HSE06 gives Ca$_{4}$ZnO$_{5}$ (I4) (+3.6% shear, axes [001] and [110]) (remark: without LO-TO splitting) a highest phonon wavenumber at q = 0 (without LO–TO splitting) of 455 cm^-1. r2SCAN+D3(BJ) predicts that 2H-WSe2 (P63/mmc) (+4.5% shear strain between [11-20] and [0001]) (remark: without LO-TO splitting) has a highest phonon wavenumber at q = 0 (without LO–TO splitting) of 312 cm^-1. In the lab, unstrained WSe2 (P63/mmc) shows a highest zone-centre phonon of 310 cm⁻¹ (resonant Raman scattering). PBEsol predicts that Mg2ZrCu (I4/mmm) (remark: without LO-TO splitting) has a highest phonon wavenumber at q = 0 (without LO–TO splitting) of 266 cm^-1. CAM-B3LYP predicts that CsSnGaF6 (P1) (remark: doubtful: this method may have relaxed the cell to another structure than the given one; without LO-TO splitting) has a highest phonon wavenumber at q = 0 (without LO–TO splitting) of 573 cm^-1. PET-OMat-S (machine-learned potential) predicts that wurtzite InSb (+1.5% strain applied along the [0001] axis) (remark: without LO-TO splitting) has a highest phonon wavenumber at q = 0 (without LO–TO splitting) of 161 cm^-1. Experiment gives unstrained InSb (F-43m) a highest zone-centre phonon of 179.5 cm⁻¹ (300 K, THz-TDS and far-FTIR reflectivity). PBEsol gives ScHfCuZn (P4mm) (remark: without LO-TO splitting) a highest phonon wavenumber at q = 0 (without LO–TO splitting) of 213 cm^-1. PET-MAD-S 1.6 (machine-learned potential) predicts that Tl$_{2}$CdZnF$_{6}$ (Fm$\bar{3}$m) (remark: without LO-TO splitting) has a highest phonon wavenumber at q = 0 (without LO–TO splitting) of 500 cm^-1. PBEsol predicts that chalcopyrite ZnSiSb$_{2}$ (remark: without LO-TO splitting) has a highest phonon wavenumber at q = 0 (without LO–TO splitting) of 337 cm^-1. LDA gives ScTiNi4Al2 (P4/mmm) (remark: without LO-TO splitting) a highest phonon wavenumber at q = 0 (without LO–TO splitting) of 370 cm^-1. PET-OMAD-S (machine-learned potential) predicts that ordered CdS0.2Se0.2Te0.6 (R3m) (+1.6% uniaxial strain along [0001], other dimensions held) (remark: without LO-TO splitting) has a highest phonon wavenumber at q = 0 (without LO–TO splitting) of 260 cm^-1. MACE-MPA-0 (machine-learned potential) gives Ca$_{2}$AuMg (P4/mmm) (remark: without LO-TO splitting) a highest phonon wavenumber at q = 0 (without LO–TO splitting) of 216 cm^-1. PBEsol gives CsPbI$_{3}$ (I4/mcm) (remark: without LO-TO splitting) a highest phonon wavenumber at q = 0 (without LO–TO splitting) of 115 cm^-1. PBEsol gives CaMn$_{2}$P$_{2}$ (P$\bar{3}$m1) (remark: without LO-TO splitting) a highest phonon wavenumber at q = 0 (without LO–TO splitting) of 406 cm^-1. PET-MAD-S 1.6 (machine-learned potential) predicts that Hf2N2Se (Immm) (remark: without LO-TO splitting) has a highest phonon wavenumber at q = 0 (without LO–TO splitting) of 663 cm^-1. LDA gives BaSi$_{2}$ (P6/mmm) (-1% strain applied along the [11$\bar{2}$0] axis) (remark: without LO-TO splitting) a highest phonon wavenumber at q = 0 (without LO–TO splitting) of 442 cm^-1. When BaSi2 (orthorhombic, Pnma) is measured, the highest zone-centre phonon is 486 cm⁻¹ (film, Raman microscopy). EAM (force field) gives Zr3Co (Cmcm) (+2.25% shear strain between [010] and [001]) (remark: doubtful: it relaxed to a cell whose proportions differ from the given one's by over 8%; without LO-TO splitting) a highest phonon wavenumber at q = 0 (without LO–TO splitting) of 239 cm^-1. PET-OMAD-S (machine-learned potential) predicts that Co$_{2}$SnSi$_{2}$ (P$\bar{3}$m1) (remark: without LO-TO splitting) has a highest phonon wavenumber at q = 0 (without LO–TO splitting) of 432 cm^-1. PET-OMat-S (machine-learned potential) gives NbV$_{2}$N (C2/m) (remark: without LO-TO splitting) a highest phonon wavenumber at q = 0 (without LO–TO splitting) of 673 cm^-1. PBEsol predicts that WMo2C3 (Amm2) (remark: without LO-TO splitting) has a highest phonon wavenumber at q = 0 (without LO–TO splitting) of 677 cm^-1. PET-OMat-S (machine-learned potential) predicts that SrGa$_{2}$Ge$_{2}$ (P$\bar{3}$m1) (remark: without LO-TO splitting) has a highest phonon wavenumber at q = 0 (without LO–TO splitting) of 187 cm^-1. HSE06 gives infinite-layer LaNiO$_{2}$ (biaxially strained by -2% in the (100) plane) (remark: doubtful; without LO-TO splitting) a highest phonon wavenumber at q = 0 (without LO–TO splitting) of 616 cm^-1. PBEsol gives Ra$_{2}$MgCaSe$_{4}$ (P2/m) (with the lattice vectors of Ba$_{2}$MgCaSe$_{4}$) (remark: without LO-TO splitting) a highest phonon wavenumber at q = 0 (without LO–TO splitting) of 224 cm^-1. BEEF-vdW gives RbCl$_{2}$F (P4/mmm) (+1% [100] uniaxial strain, lateral dimensions fixed) (remark: without LO-TO splitting) a highest phonon wavenumber at q = 0 (without LO–TO splitting) of 421 cm^-1. HSE06 gives BaCaAs2 (P-6m2) (remark: without LO-TO splitting) a highest phonon wavenumber at q = 0 (without LO–TO splitting) of 230 cm^-1. PET-OMat-S (machine-learned potential) predicts that BiCrF$_{6}$ (R$\bar{3}$) (remark: doubtful: it relaxed to a cell whose proportions differ from the given one's by over 8%; without LO-TO splitting) has a highest phonon wavenumber at q = 0 (without LO–TO splitting) of 574 cm^-1. r2SCAN predicts that Sr2CdPSb (Cmc21) (on the lattice of Sr2CdAsSb) (remark: without LO-TO splitting) has a highest phonon wavenumber at q = 0 (without LO–TO splitting) of 225 cm^-1. r2SCAN predicts that hexagonal La$_{2}$O$_{3}$ (biaxially strained by +2.4% in the (10$\bar{1}$0) plane) (remark: without LO-TO splitting) has a highest phonon wavenumber at q = 0 (without LO–TO splitting) of 437 cm^-1. As measured, unstrained La2O3 (P-3m1) has a highest zone-centre phonon of 408 cm⁻¹ (single crystal, Raman spectroscopy). rVV10 gives Ta2NbVS8 (Pmm2) (remark: without LO-TO splitting) a highest phonon wavenumber at q = 0 (without LO–TO splitting) of 382 cm^-1. PBEsol predicts that Zr$_{2}$SiGeO$_{8}$ (I$\bar{4}$m2) (remark: without LO-TO splitting) has a highest phonon wavenumber at q = 0 (without LO–TO splitting) of 957 cm^-1. r2SCAN gives Al$_{3}$P$_{2}$As (P3m1) (remark: without LO-TO splitting) a highest phonon wavenumber at q = 0 (without LO–TO splitting) of 444 cm^-1. vdW-DF2 predicts that SnS$_{2}$ (Pnnm) (with the lattice vectors of PbS$_{2}$) (remark: without LO-TO splitting) has a highest phonon wavenumber at q = 0 (without LO–TO splitting) of 403 cm^-1. In experiments on unstrained SnS2 (P-3m1), the highest zone-centre phonon is 339 cm⁻¹ (single crystal, room-temperature far-infrared reflectivity). BEEF-vdW predicts that Nb2MoZn (P4/mmm) (remark: without LO-TO splitting) has a highest phonon wavenumber at q = 0 (without LO–TO splitting) of 246 cm^-1.